Calculated properties

Within r2SCAN meta-GGA, CsAsF6 [R-3, rhombohedral] (same cell size and shape as RbAsF6) is found to have a calculated smallest direct gap of 7.043 eV.
InGaNSb [Pmm2, orthorhombic] was studied in SevenNet-0 (machine-learned potential) (remark: doubtful: it relaxed to a cell whose proportions differ from the given one's by over 8%), where its incompressibility equals 34 GPa.
TaSiC2 [P3m1, trigonal] (ordered P3m1 structure with 38% unlike-atom pairs) was studied in DFT (PBE), where its density of electronic states g(E) within roughly 0.4 eV on either side of the Fermi level equals 0.311 states/eV per atom.
Pt4SiHf3 [Pm] was studied in PET-MAD-S 1.6 (machine-learned potential), where its shear modulus (VRH average) equals 38.89 GPa, its Young's modulus E in the Hill approximation equals 108.1 GPa, its ν_H equals 0.390, its isotropic aggregate V_P equals 3.705 km/s, its isotropic aggregate V_S equals 1.573 km/s and its Θ_D (elastic) equals 202.9 K.
SnPbGe2 [Pmm2] was studied in DFT (PBE), where its maximum first-shell bond length around tin equals 2.916 Å.
Within r2SCAN meta-GGA, ZnPtO3 [Cmcm, orthorhombic] (under 6 GPa pressure) is found to have a cell volume per atom of 10.0 A^3/atom.
Mn2FePtNi12 [Pmmm] (+2% biaxial strain in the (010) plane) was studied in DFT (PBEsol), where its a-axis lattice constant equals 3.587 Å, its unit-cell edge length b equals 6.897 Å, its lattice parameter c equals 7.224 Å, its density equals 9.898 g cm⁻³, its average nearest-neighbor distance equals 2.470 Å and its minimum distance from Fe to its nearest neighbors equals 2.443 Å.
Within GFN1-xTB (tight binding), WMo3S6Se2 [P-6m2] (+1.5% uniaxial strain along [11-20]) is found to have a directionally averaged hole effective mass (harmonic mean) of 1.167 m_0, an E_strained − E_unstrained of 1.800 meV per atom and a uniaxial stress σ (positive in tension) of 2.087 GPa.
Within r2SCAN meta-GGA, Sn6SSe3Te2 [C2/m] (-1.2% biaxial strain in the (001) plane) is found to have an a-axis lattice constant of 18.63 Å, a unit-cell edge length b of 4.266 Å, a lattice parameter c of 8.701 Å, a density of 6.091 g cm⁻³, an average nearest-neighbor distance of 2.978 Å and a minimum distance from Te to its nearest neighbors of 3.065 Å.
AsNbO4 [Pna21, orthorhombic] ([001] axis strained by +2.4%, remaining dimensions unchanged) was studied in DFT (PBEsol), where its directionally averaged hole effective mass (harmonic mean) equals 4.055 m_0, its E_strained − E_unstrained equals 3.392 meV per atom and its uniaxial stress σ (positive in tension) equals 3.571 GPa.
MnFePtPd [Pmmm] (at 10 GPa) was studied in DFT (PBE), where its density of electronic states g(E) within roughly 0.4 eV on either side of the Fermi level equals 0.783 states/eV per atom and its largest local magnetic moment (spin contribution) equals 3.214 Bohr magnetons.
Within MEAM (force field), face-centered cubic Co (uniaxially strained by +1.5% along [111]) is found to have an E_strained − E_unstrained of 2.110 meV per atom and a uniaxial stress σ (positive in tension) of 4.061 GPa.
Rh2AgCu3 [Pm, monoclinic] was studied in DFT (PBEsol), where its density equals 10.62 g cm⁻³, its average nearest-neighbor distance equals 2.582 Å, its a-axis lattice constant equals 4.579 Å, its unit-cell edge length b equals 2.665 Å, its lattice parameter c equals 6.462 Å and its angle β between the conventional lattice vectors a and c equals 90.77 deg.
ordered CdS0.2Se0.4Te0.4 [R3m, rhombohedral] was studied in SevenNet-0 (machine-learned potential), where its cell volume per atom equals 31.6 A^3/atom.
BaMg2P2 [P-3m1, trigonal] was studied in PET-OMat-S (machine-learned potential), where its formation energy from the elements equals -0.94 eV atom⁻¹.
In the lab, AlN (F-43m) shows a highest zone-centre phonon of 646 cm⁻¹ (film, infrared spectroscopic ellipsometry). Within DFT (PBEsol), wurtzite AlN (uniaxially strained by -1.6% along [11-20]) (remark: without LO-TO splitting) is found to have a highest-frequency Γ mode without LO–TO splitting of 720 cm-1.
Within revPBE+D3(BJ), AuSbF2Br2 [P4mm, tetragonal] is found to have a calculated band gap of 0.00 eV.
Within r2SCAN meta-GGA, a sheet of GeSnS2Se2 (+1.2% uniaxial strain along a shortest lattice vector) is found to have a directionally averaged hole effective mass (harmonic mean) of 0.472 m_0, an E_strained − E_unstrained of 1.093 meV per atom and a uniaxial stress (tension positive) of 0.814 N/m.
Experiment gives Mn (complex cubic, I-43m) a Young's modulus of 191 GPa (polycrystal). Experiment gives Mn (α, I-43m) a shear modulus of 79.5 GPa. Within DFT (PBEsol), Mn [Im-3m] is found to have a density of electronic states g(E) within roughly 0.2 eV on either side of the Fermi level of 2.010 states/eV per atom, a mean Fermi speed of 2.890 10⁵ m/s, a spin polarization ratio near the Fermi energy of 36.49 %, a shear modulus (VRH average) of 53.45 GPa, a Young's modulus E in the Hill approximation of 149.9 GPa and a C11 of 264.1 GPa.
Within HSE06 hybrid DFT, pyrargyrite (Ag3SbS3) (under 2 GPa pressure) is found to have a calculated smallest direct gap of 2.038 eV.
ordered ZnS0.5Te0.5 [P3m1, trigonal] ((11-20)-plane biaxial strain: -2.25%, cell clamped out of plane) was studied in Stillinger-Weber (force field), where its lowest q = 0 optical phonon frequency ν_opt (minus sign if imaginary) equals 84.19 cm-1.
Within DFT (PBE), ordered PbTe0.5S0.5 [R-3m, rhombohedral] ([11-20] axis strained by +2%, remaining dimensions unchanged) is found to have an E_strained − E_unstrained of 2.950 meV per atom and a uniaxial stress σ (positive in tension) of 1.475 GPa.
Within rev-vdW-DF2, PtGeSb2Te5 [P3m1, trigonal] (under biaxial strain of -0.75% in the (0001) plane) is found to have an out-of-plane strain ε_⊥ for the (0001) orientation of 0.999 %.
In experiments on unstrained ZnSe (F-43m), the volume is 22.76 Å³/atom (diffraction). Within PET-MAD-S 1.6 (machine-learned potential), 6H-ZnSe (uniaxially strained by -1.5% along [1-100]) is found to have a cell volume per atom of 22.6 A^3/atom.